Calculated properties

Formula & Space group & Case & Theory & Remark & Result & experiment \\
\hline
AlGa$_2$O$_6$Sc & Cm & - & PBE & - & computed direct band gap 2.770 eV & - \\
Fe$_2$Ni$_9$Pt & P4/mmm & - & MACE-MPA-0 (machine-learned potential) & - & enthalpy of formation -0.08 eV/atom & - \\
ordered InP$_{0.5}$As$_{0.5}$ & Pmn2$_1$ & - & r2SCAN & - & a 4.239 Å; length of lattice vector b 7.342 Å; c lattice constant 6.958 Å; crystal density 5.145 g/cm3; mean nearest-neighbour (NN) spacing 2.579 Å; shortest center-to-vertex distance in the In coordination polyhedron 2.558 Å & - \\
SrTi2SnO6 & Fm-3m & - & MACE-MPA-0 (machine-learned potential) & without LO-TO splitting & top zone-centre optical mode 797 cm^-1 & - \\
SSeTi & - & two-dimensional crystal & LDA & - & DOS within ~0.2 eV of E$_F$ 0.275 states/eV per atom & - \\
Zr3Sc & Pm-3m & - & PBE & - & N(E$_F$) 1.630 states/eV per atom & - \\
AsGa$_3$Sb$_2$ & I$\bar{4}$m2 & with the lattice vectors of In$_3$AsSb$_2$ & LDA & - & computed E$_{gap}$ 0.00 eV & - \\
PtTe2 & - & sheet, +0.75% uniaxial strain along a shortest lattice vector & PBE0@PBE & - & electron affinity χ 3.77 eV & - \\
Al$_2$InP$_3$ & P3m1 & -3.6% (0001) biaxial strain & GFN1-xTB (tight binding) & - & elastic strain energy 27.38 meV atom⁻¹; average in-plane stress (σ$_{xx}$ + σ$_{yy}$)/2 (tensile > 0) -5.530 GPa & - \\
Co$_2$TiV & Pmm2 & +1.2% (001) biaxial strain & PBE & - & d$_{max}$ from Ti to its first coordination shell 3.182 Å; (001) out-of-plane strain -1.339 % & - \\
GePt$_3$Si$_3$Zr & Pm & - & r2SCAN & doubtful: it includes the strain energy of another functional's geometry & enthalpy of formation -0.54 eV/atom & - \\
ordered MoS$_{1.25}$Se$_{0.75}$ & P3m1 & - & PBE+D3(BJ) & - & m$_e$* 0.77 m₀ & - \\
Hf2Zr2NbN5 & I4/mmm & at 5 GPa & PBE & - & a 3.184 Å; c lattice constant 22.64 Å; crystal density 10.16 g/cm3; mean nearest-neighbour (NN) spacing 2.233 Å; shortest center-to-vertex distance in the Nb coordination polyhedron 2.251 Å; d$_{max}$ from Nb to its first coordination shell 2.261 Å & - \\
ordered In$_{0.5}$Ga$_{0.5}$O & Pna2$_1$ & - & LDA & doubtful: it includes the strain energy of another functional's geometry & relative total energy (R3m phase taken as zero) 0.32 meV atom⁻¹ & - \\
WMoS2Se2 & Cm & +1% biaxial strain in the (100) plane, other dimensions held & PBE0@PBE & - & computed direct band gap 2.219 eV & WMoS2Se2 (alloy, P63/mmc): optical gap 1.74 eV (nanostructure, UV-Vis absorbance) \\
ordered Ge$_{0.75}$Sn$_{0.25}$ & P$\bar{3}$m1 & +0.8% (0001) biaxial strain & PBEsol & - & elastic strain energy 1.267 meV atom⁻¹; average in-plane stress (σ$_{xx}$ + σ$_{yy}$)/2 (tensile > 0) 1.067 GPa & - \\